DFT results

## cubic AgLi2Sn [No. 216]
RPBE results
theoretical band gap: 0.00 eV

## rhombohedral GeSi6Sn [No. 160], under biaxial strain of +3.6% in the (0001) plane, other dimensions fixed
PBE results
remark: doubtful: the gap is so narrow that the bands may be crossed or inverted
theoretical band gap: 0.09 eV

## cubic BiLi2NbO6 [No. 225], keeping the Li2TaNbO6 lattice
HSE03 results
theoretical band gap: 2.98 eV

## NaBiSn2O6 [P4mm], at 4.5 GPa
PBE0@PBE results
theoretical band gap: 4.17 eV

## monoclinic MoSi6W2 [No. 12], under biaxial strain of +1% in the (010) plane
LDA+SOC results
theoretical band gap: 0.00 eV

## CdBi2O6 [C2/m]
PBEsol results
theoretical band gap: 0.00 eV

## cubic BN, ε = +3% along [111], all other strain components zero
GW (G0W0 from LDA) results
theoretical band gap: 6.20 eV
experiment: unstrained BN (zincblende, F-43m): band gap 6.4 eV (300 K, indirect)

## tetragonal Co2Sb2TiZr [No. 115]
BLYP results
theoretical band gap: 0.97 eV

## 2H-S2Sn, uniaxial [1-100] strain of -3.6%
HSE06@PBE results
theoretical band gap: 1.85 eV
experiment: unstrained S2Sn (hexagonal, P-3m1): band gap 2.3 eV

## hexagonal AlCLi [No. 194]
PBE+D3(BJ) results
theoretical band gap: 1.85 eV

## wurtzite GaN [No. 186]
LAK results
theoretical band gap: 2.51 eV
experiment: band gap 3.5 eV (bulk)

## wurtzite MgS [No. 186], initialized in the wurtzite phase
TPSS results
theoretical band gap: 3.72 eV

## tetragonal As4In5P [No. 119]
PBE results
theoretical band gap: 0.00 eV

## cubic GaNbO6Sr2 [No. 225]
HSE06@PBE results
theoretical band gap: 5.27 eV
experiment: GaNbO6Sr2 (I4/m): band gap 3.8 eV (powder, diffuse reflectance)

## K2TaSbO6 [P4/mmm], at 4 GPa
PBEsol results
theoretical band gap: 0.88 eV

## LuLaSn6 [P4/mmm]
PBEsol results
theoretical band gap: 0.00 eV

## CoAgZn2 [P4/mmm]
PBE results
theoretical band gap: 0.00 eV

## orthorhombic GeO4Si [No. 46], keeping the SnSiO4 lattice
HSE06@PBE results
theoretical band gap: 4.43 eV

## orthorhombic GeO8Sn3 [No. 25]
HSE06@PBE results
theoretical band gap: 2.25 eV

## tetragonal GaInO3 [No. 140]
HSE06@PBE results
theoretical band gap: 1.81 eV
experiment: GaInO3 (β-Ga2O3 type, C2/m): band gap 3.3 eV (approximate)

## monoclinic CCrNV [No. 8]
PBE results
remark: not the ground state
theoretical band gap: 0.00 eV

## CdSnO2 [P4mm]
PBE+D3(BJ) results
theoretical band gap: 0.52 eV

## rhombohedral Ba2BiO6Ta
HSE06@PBE results
theoretical band gap: 3.76 eV
experiment: Ba2BiO6Ta (R-3): band gap 3.2 eV (film, 40 nm, optical absorption)

## monoclinic Mo2SeTe7W2 [No. 6], uniaxial [010] strain of -1.5%
HSE06@PBE results
theoretical band gap: 1.15 eV

## WBiI [P-6m2], at 4 GPa
LDA results
theoretical band gap: 0.00 eV

## monoclinic InNaO8W2 [No. 3]
HSE06 results
theoretical band gap: 4.45 eV

## S2Zr, 2D sheet, uniaxial ε = -0.75% along the shortest lattice translation
WC results
theoretical band gap: 0.96 eV

## monoclinic HfSi4Ti3 [No. 6], under biaxial strain of -2% in the (001) plane
r²SCAN results
theoretical band gap: 0.00 eV

## β-ClHfN, under biaxial strain of +2.4% in the (0001) plane
PBE results
theoretical band gap: 2.23 eV
experiment: unstrained ClHfN (β, R-3m): band gap 3.5 eV (indirect, approximate)

## rhombohedral Cl4PbSr [No. 166], uniaxial [11-20] strain of +4.5%
PBEsol results
theoretical band gap: 4.08 eV

## tetragonal Au8O3S [No. 111], under biaxial strain of +1.6% in the (001) plane
HSE06@PBE results
theoretical band gap: 1.49 eV

## cubic Ge3Si5 [No. 215], uniaxial [110] strain of -1.5%
r2SCANh results
theoretical band gap: 0.97 eV